NaMgBO3 (#15) | DFT-PBEsol | volume per atom 10.1 A^3/atom [measured: volume 10.02 Å³/atom (295 K, diffraction)]
PbZrO3 (#38), at 1.5 GPa | MACE-MPA-0 (machine-learned potential) | volume per atom 15.1 A^3/atom [measured: PbZrO3 (Amm2) at ambient pressure: volume 14.36 Å³/atom (diffraction)]
cubic Ti2C | DFT (LDA) | volume per atom 12.7 A^3/atom
Zr2NO (#166) | DFT (LDA) | volume per atom 11.7 A^3/atom
NaFeF3 (#63) | MACE-MPA-0 (machine-learned potential) (remark: doubtful: it relaxed to a cell whose proportions differ from the given one's by over 8%) | volume per atom 12.8 A^3/atom [measured: volume 11.95 Å³/atom (300 K, diffraction)]
HfTaS2Se2 (Pm), +3% biaxial strain in the (100) plane | PBE+D3(BJ) | volume per atom 22.1 A^3/atom
GeSb2Te4 (#166) | PET-OMAD-S (machine-learned potential) | volume per atom 28.8 A^3/atom
Li2TaNbO6 (#148) | SevenNet-0 (machine-learned potential) | volume per atom 11.0 A^3/atom
TiCl4 (#15) | PBE+D3(BJ) (remark: doubtful) | volume per atom 25.0 A^3/atom [measured: TiCl4 (P21/c): volume 29.62 Å³/atom (150 K, diffraction)]
La2Ni3Zn3Si3 (#189) | DFT-PBE | volume per atom 17.5 A^3/atom
cubic SrTiO3, biaxial ε_∥ = +0.75%, (111) plane | DFT-PBEsol | volume per atom 11.9 A^3/atom [measured: unstrained SrTiO3 (Pm-3m): volume 11.85 Å³/atom (diffraction)]
Ta6PtAl (Pm-3) | DFT-PBEsol | volume per atom 17.0 A^3/atom